Computed values

Calculations on F6 Sn1 Sr1 (space group R-3, #148) with DFT (PBEsol) (remark: doubtful) yield a lattice constant a of 6.105 Å and a lattice constant c of 15.13 Å.
With SevenNet-0 (machine-learned potential), we obtain for ScSnTe (space group P4/nmm) (+0.5% biaxial strain in the (001) plane) an energy relative to the unstrained cell of 0.426 meV/atom and a mean in-plane stress, positive in tension of 0.531 GPa.
With DFT (r2SCAN), we obtain for Al3 Co1 Ge2 Sc3 (space group P-62m, #189) a volume of 16.8 Å³ per atom.
Calculations on As2 O3 (space group P31c, #159) with DFT (r2SCAN) (remark: doubtful: two programs disagree under PBEsol) yield a volume of 15.4 Å³ per atom. In the lab, As2 O3 (P21/c) shows a volume of 16.56 Å³/atom (diffraction).